Computed values

With AM05, we obtain for magnesium tantalum nitride (Mg2TaN3) (C2/m) an average ε_∞ of 8.251 and a n_avg (long-wavelength limit, mean over directions) of 2.873.
Calculations on IrCoTa2Zr2Si4 (C222) with PBEsol (remark: without LO-TO splitting) yield a maximum zone-center phonon frequency (no LO-TO splitting) of 528 cm^-1.
Calculations on Y3Se2SF3 (R32) with PBEsol (remark: without LO-TO splitting) yield a maximum zone-center phonon frequency (no LO-TO splitting) of 366 cm^-1.
Calculations on AgBiSBr2 (Cmcm) with r2SCAN yield a formation energy of -0.64 eV atom⁻¹.
With LDA, we obtain for scheelite-type bismuth arsenate a lowest optical-branch frequency at the BZ center (negative for an imaginary mode) of 85.98 cm^-1.
Calculations on Sc4NO3 (Pm-3m) with HSE06 yield a bulk modulus K of 203 GPa.
Calculations on the Au-Ni-Sn compound AuNiSn (P4/nmm) with HSE06 yield a near-Fermi-level density of states (DOS, window half-width ≈ 0.2 eV) of 0.395 states/eV per atom.
With PET-OMAD-S+D3(BJ) (machine-learned potential), we obtain for wurtzite CdSe (P63mc) an average κ_L at 300 K of 6.084 W/(m·K), a lattice contribution to the thermal conductivity normal to the c axis at 300 K of 5.718 W/(m·K), a c-axis lattice thermal conductivity at 300 K of 6.815 W/(m·K) and a lattice thermal conductivity (κ_xx + κ_yy + κ_zz)/3 at 300 K with one isotope per element of 6.235 W/(m·K). Measurements on it find a thermal conductivity of 7.498 W/(m K) (295 K, photopyroelectric diffusivity and effusivity), a thermal conductivity of 6.2 W/(m K) (hexagonal, point group 6mm, single crystal, in the basal plane, 293 K) and a thermal conductivity of 6.9 W/(m K) (hexagonal, point group 6mm, single crystal, along c, 293 K).
With r2SCAN, we obtain for Ta2O5 (tantalum pentoxide) (C2/m) (remark: doubtful: a label or description may not fit the structure that was computed) an average ε_∞ of 3.537. As measured, Ta2O5 (phase not stated) has an electronic permittivity of 4.84 (from refractive index squared).
Calculations on Ga3InP2Sb2 (P-4m2) (-2% (001) biaxial strain) with LDA yield a strain energy per atom of 6.668 meV per atom and an average in-plane stress (tensile positive) of -2.186 GPa.
With Stillinger-Weber (force field), we obtain for CdHgTe2 (R3m) (remark: without LO-TO splitting) a maximum zone-center phonon frequency (no LO-TO splitting) of 201 cm^-1.
Calculations on the Ta-Au compound TaAu (Pmma) with PBEsol yield a near-Fermi-level density of states (DOS, window half-width ≈ 0.2 eV) of 0.723 states/eV per atom, an avg. Fermi velocity v_F of 4.808 10⁵ m/s, a Voigt–Reuss–Hill shear modulus of 70.92 GPa, a Young's modulus E in the Hill approximation of 191.8 GPa, an orientationally averaged unscreened plasma frequency of 5.556 eV and a bulk resistivity × MFP, directional mean of 8.826 10⁻¹⁶ Ω m².
With r2SCAN, we obtain for PdInNiSn2 (P3m1) (on the lattice of PdAuNiSn2) a lowest optical-branch frequency at the BZ center (negative for an imaginary mode) of 75.35 cm^-1.
With r2SCAN, we obtain for Au3Ag4 (Immm) a longest Ag bond length in the first coordination shell of 2.920 Å.
With Stillinger-Weber (force field), we obtain for CdHg4Zn3Te8 (R3m) (remark: without LO-TO splitting) a maximum zone-center phonon frequency (no LO-TO splitting) of 267 cm^-1.
Calculations on copper germanide (Cu5Ge) (R32) (+2.4% (0001) biaxial strain, out-of-plane dimension fixed) with r2SCAN yield a lowest optical-branch frequency at the BZ center (negative for an imaginary mode) of 100.9 cm^-1.
With r2SCAN, we obtain for ZrHfGe2O8 (I-4m2) a total (electronic + ionic) dielectric constant of 14.1.
With PBEsol, we obtain for Cu3Au-type Pt3Mn (+0.8% (110) biaxial strain) a total magnetic moment per atom of 1.05 Bohr magnetons per atom. Experiment gives unstrained Pt3Mn (Pm-3m) a saturation moment per atom of 1.01 μB.
With SevenNet-l3i5 (machine-learned potential), we obtain for magnesium rhodium copper boride (MgRh2CuB) (P4/mmm) a lowest optical-branch frequency at the BZ center (negative for an imaginary mode) of 29.67 cm^-1.
With PET-OMat-S (machine-learned potential), we obtain for Zn3CdSe2Te2 (R3m) (under uniaxial strain of +1.5% in the [11-20] direction) (remark: without LO-TO splitting) a maximum zone-center phonon frequency (no LO-TO splitting) of 210 cm^-1.
With PBEsol, we obtain for ordered Cd0.5Hg0.5Se (P4/mmm) a formation energy of -0.29 eV atom⁻¹.
With PBEsol, we obtain for rubidium zinc oxide (Rb2ZnO2) (I4/mmm) a bulk modulus K of 29 GPa.
Calculations on cubic inverse perovskite SnBa3N with r2SCAN yield a formation energy of -0.68 eV atom⁻¹.
With PBEsol, we obtain for YBa2AsO6 (Fm-3m) a lowest optical-branch frequency at the BZ center (negative for an imaginary mode) of 117.3 cm^-1, an average κ_L at 300 K of 7.366 W/(m·K), a lattice thermal conductivity (κ_xx + κ_yy + κ_zz)/3 at 300 K with one isotope per element of 7.391 W/(m·K), an average ε_∞ of 4.511, a n_avg (long-wavelength limit, mean over directions) of 2.124 and a birefringence (n_e − n_o) of 0.000.